- Hf2FeCu (space group P4/mmm), (110) surface, 8.8 Å film: HSE12 magnetization M 0.2 μ_B/atom
- Zr6PtIn (space group Pm-3), neutral In vacancy, 32-atom cell, from the pure elements: r2SCAN+SOC (remark: doubtful: it includes the strain energy of another functional's geometry) formation energy E_f 4.0 eV
- Hf3TaS2Te6 (space group P2/m): r2SCAN+D3(BJ) average distance from Te to its 3 nearest neighbors 2.847 Å
- YAgCuIn (space group F-43m), (110) slab, 4.8 Å thick: PET-OMat-S (machine-learned potential) specific surface energy 0.9 J/m2
- WSi2C3 (space group P3m1): hybrid DFT (HSE06) electronic DOS in a window of about ±0.4 eV centered on the Fermi energy 0.209 states/eV per atom
- Rh4CuNiAl6 (space group C2/m): PET-OMat-S (machine-learned potential) shear modulus (VRH average) 66.75 GPa, Hill Young's modulus E_H 176.7 GPa, maximum phonon frequency at Γ (simulation cell) 357.8 cm^-1, enthalpy of mixing ΔH_mix from the Cmmm end members Rh2CuAl3 and Rh2NiAl3 1.763 meV/atom, VRH Poisson's ratio 0.323, longitudinal sound velocity v_l (polycrystalline) 5.946 km/s
- LaPtPdAl2 (space group P4/nmm), (100) slab, 4.4 Å thick: HSE12s E_vac − E_F 2.9 eV
- Pb4SnSe2Te3 (space group Imm2), (010) slab, 9.5 Å thick: MACE-MPA-0 (machine-learned potential) specific surface energy 0.2 J/m2
- strontium cobalt tungstate (Sr2CoWO6) (space group P21/c): LC-ωPBE calculated maximum gap around the Fermi energy 8.085 eV, calculated E_LUMO − E_HOMO 8.085 eV, max. atomic spin moment m_s 2.693 Bohr magnetons [experimental value: ordered moment 2.35 μB (powder, for Co, 4 K, neutron diffraction)]
- ScCuSe2 (space group P2/m), tellurium on the selenium site (next to 2 Cu and 3 Sc), 1 of 16 replaced: DFT (PBEsol) unit cell dimension a 6.283 Å, b 3.873 Å, c-axis length 6.687 Å, mean dopant–neighbour distance over the 5 closest atoms 2.727 Å, lattice volume change on a per-atom basis 1.626 %
- MnFe6Pt2Ni (space group P4mm): PET-OMat-S (machine-learned potential) shear modulus (VRH average) 62.79 GPa, Hill Young's modulus E_H 167.0 GPa, elastic tensor component C11 305.1 GPa, elastic tensor component C12 55.76 GPa, elastic tensor component C13 149.4 GPa, elastic tensor component C33 169.8 GPa
- Mg4ScSe5 (space group I4/mmm), (100) slab, 7.7 Å thick: DFT (PBEsol) electronic DOS in a window of about ±0.2 eV centered on the Fermi energy 0.462 states/eV per atom